- Ag2 Ge1 Te4 Zn1 (I-42m): HSE06 calculated VBM–CBM gap 0.32 eV
- Ba1 S3 Sn2 (P21/m): G0W0 with spin-orbit coupling calculated VBM–CBM gap 2.17 eV
- B2 Mo2 Ru1 (Pnnm): r2SCAN calculated VBM–CBM gap 0.00 eV
- enargite-type Cu3PSe4: HSE06 calculated VBM–CBM gap 1.29 eV; vs expt.: band gap = 1.35 eV (optical band gap)
- Ge1 Li1 Sb1 Te3 (P3m1): r2SCANh calculated VBM–CBM gap 1.23 eV
- B2 Ho1 O6 Sc1 (R-3): HSE06 (remark: 4f levels left out) calculated VBM–CBM gap 6.60 eV
- SrAlSiN3 (Pmc21): DD-r2SCANH with spin-orbit coupling calculated VBM–CBM gap 5.35 eV
- Cr2 Cs6 O7 (P21/c): HSE06 calculated VBM–CBM gap 3.24 eV
- Ag2HgSnTe2Se2 (P1): HSE06 calculated VBM–CBM gap 0.53 eV
- As2 Pt1 Rb2 (Cmcm): HSE06 with spin-orbit coupling calculated VBM–CBM gap 1.25 eV
- Ag7 Ga8 O16 Tl1 (C2/m): DD-r2SCANH with spin-orbit coupling calculated VBM–CBM gap 2.28 eV
- Bi4 O4 Te3 (Amm2): HSE06 calculated VBM–CBM gap 0.00 eV